{"compound": "Ag₃InLa₃", "space_group": "P1̄, triclinic", "system": "neutral La self-interstitial (Laᵢ), 28-atom host supercell", "method": "r2SCAN", "largest shift of a host atom [Å]": 0.409}
{"compound": "α-zinc orthovanadate", "system": "Sn incorporated on the vanadium sublattice (Sn_V), on 1 of 4 sublattice sites", "method": "HSE06", "calculated widest gap near the Fermi level [eV]": 3.441, "calculated gap between filled and empty levels [eV]": 0.455, "net spin moment of the cell [μB]": 1, "largest spin moment on one atom [μB]": 0.323, "measured": "undoped Zn3V2O8 (Cmce): band gap = 2.96 eV (powder, UV-vis absorption edge with integrating sphere)"}
{"compound": "RbMgAgTe2", "system": "(100) film, about 9 Å thick", "method": "N12-SX", "ionization energy [eV]": 4.43}
{"compound": "Nb₂W", "system": "film with its surfaces parallel to the (001) planes, roughly 10 Å in thickness, outermost Nb sites occupied by Mo", "method": "vdW-DF", "work function [eV]": 3.38}
{"compound": "ordered Mg₀.₅Zn₀.₅S", "space_group": "Pna2₁, orthorhombic", "method": "r2SCAN", "calculated widest gap near the Fermi level [eV]": 3.490, "calculated gap between filled and empty levels [eV]": 3.490}
{"compound": "AlHf₂N", "space_group": "R3̄m, rhombohedral", "method": "r2SCAN", "formation energy [eV/atom]": -1.10}
{"compound": "AsIn₆P₂Sb₃", "space_group": "Pmm2, orthorhombic", "system": "neutral In self-interstitial (Inᵢ), 24-atom supercell, referenced to the pure elements", "method": "MACE-MPA-0 (machine-learned potential)", "formation energy [eV]": 1.29}
{"compound": "Ba2PdGe", "system": "(11-20) film, about 9 Å thick (on the ordered crystal's own axes)", "method": "PBEsol", "density of states within about 0.2 eV of the Fermi level [states/eV per atom]": 0.845}
{"compound": "Cu₄Pd₃Pt", "space_group": "Im3̄m, cubic", "method": "EAM (force field)", "volume [Å³/atom]": 13.3}
{"compound": "RuTa₄", "space_group": "C2/m, monoclinic", "method": "MACE-MPA-0 (machine-learned potential)", "volume [Å³/atom]": 17.1}
{"compound": "(112̄0) La₂NiO₆Ti surface", "space_group": "R3̄, rhombohedral", "system": "thickness t = 5.6 Å", "method": "PBEsol", "remark": "not the ground state", "electron affinity [eV]": 4.21}
{"compound": "P₂Pd₇SnTe₂", "space_group": "I4/mmm, tetragonal", "method": "PBEsol", "formation energy [eV/atom]": -0.48}
{"compound": "Mg₅O₆Zn", "space_group": "P4̄m2, tetragonal", "method": "HSEsol", "calculated smallest direct gap [eV]": 3.958}
{"compound": "Cl₂CoO₂Sr₂", "space_group": "I4/mmm, tetragonal", "system": "Cu incorporated on the Co sublattice (Cu_Co), on 1 of 5 sublattice sites", "method": "r2SCAN", "remark": "doubtful: two programs disagree under PBEsol", "density of states within about 0.4 eV of the Fermi level [states/eV per atom]": 0.048}
{"compound": "Ca₄Co₃NiO₄", "space_group": "Fmmm, orthorhombic", "method": "MACE-MPA-0 (machine-learned potential)", "bulk modulus [GPa]": 80}
{"compound": "MnAg4Pt4", "space_group": "Cm", "method": "r2SCAN", "remark": "doubtful: it includes the strain energy of another functional's geometry", "formation energy [eV/atom]": -0.13}
{"compound": "CdLiRbS₂", "space_group": "C2/m, monoclinic", "method": "HSE06", "volume [Å³/atom]": 26.1}
{"compound": "ZrTa2WC4", "space_group": "R3m", "method": "PBEsol", "density of states within about 0.2 eV of the Fermi level [states/eV per atom]": 0.312, "shear modulus (Hill average) [GPa]": 215.2, "Young's modulus (Hill average) [GPa]": 529.4, "elastic constant C11 [GPa]": 597.0, "elastic constant C12 [GPa]": 171.7, "elastic constant C13 [GPa]": 210.4}
{"compound": "NiRu₂Y₃", "space_group": "P4/mmm, tetragonal", "method": "LDA (VWN)", "density of states within about 0.2 eV of the Fermi level [states/eV per atom]": 0.392}
{"compound": "Cu₄Ge₄Ta₅", "space_group": "P1̄, triclinic", "system": "Nb incorporated on the Ta sublattice (Nb_Ta) (11-fold site), on 1 of 10 sublattice sites", "method": "HSE06", "remark": "doubtful: it includes the strain energy of another functional's geometry", "substitution energy [eV]": -0.31}
{"compound": "(112̄0) ordered Rb₀.₅K₁.₅NaAs surface", "space_group": "P3m1, trigonal", "system": "thickness t = 5.3 Å", "method": "LDA", "ionization energy [eV]": 2.55}
{"compound": "HfTiNbN3", "space_group": "P3m1", "system": "(11-20) surface, 4.6 Å film", "method": "HSEsol+SOC", "remark": "doubtful: it includes the strain energy of another functional's geometry", "surface energy [J/m2]": 2.97}
{"compound": "Ir₃V", "space_group": "P6₃/mmc, hexagonal", "method": "r2SCAN+SOC", "volume [Å³/atom]": 13.8, "measured": "Ir3V (Pm-3m): volume = 13.85 Å³/atom (diffraction)"}
{"compound": "Lu₅Rh₃", "space_group": "P6₃/mcm, hexagonal", "method": "HSEsol", "density of states within about 0.4 eV of the Fermi level [states/eV per atom]": 0.546}
{"compound": "(100) As₄BeSn₂Zn surface", "space_group": "I4̄, tetragonal", "system": "thickness t = 11.4 Å", "method": "HISS+SOC", "ionization energy [eV]": 5.34}
{"compound": "(010) BaCu₂P₄ surface", "space_group": "Fddd, orthorhombic", "system": "thickness t = 12.6 Å", "method": "PET-OMAD-S (machine-learned potential)", "surface energy [J/m2]": 0.69}
{"compound": "SrPtSb", "space_group": "P-6m2", "system": "(11-20) surface, 6.8 Å film", "method": "r2SCAN", "surface energy [J/m2]": 0.97}
{"compound": "beta′-Mg₉Si₅", "method": "LDA", "remark": "doubtful: it includes the strain energy of another functional's geometry", "formation energy [eV/atom]": -0.14}
{"compound": "ordered CdSn₀.₅Si₀.₅P₂", "space_group": "I4̄, tetragonal", "method": "SevenNet-l3i5 (machine-learned potential)", "bulk modulus [GPa]": 57}
{"compound": "Ga4GeSb2Se", "space_group": "I-42m", "system": "S substituting for Sb, 1 in 10", "method": "r2SCAN+D3(BJ)-ATM", "remark": "doubtful", "substitution energy [eV]": -0.55}
{"compound": "Zr₂Si (dizirconium silicide)", "space_group": "I4/mcm, tetragonal", "system": "Re incorporated on the Si sublattice (Re_Si), 25% Re doping", "method": "SG4", "density of states within about 0.4 eV of the Fermi level [states/eV per atom]": 0.871}
{"compound": "Pd₄Sb₄Zr₃", "space_group": "P1, triclinic", "system": "neutral Zr vacancy (V_Zr) (8-fold site), 33-atom supercell, referenced to the pure elements", "method": "PBEsol", "formation energy [eV]": 2.41}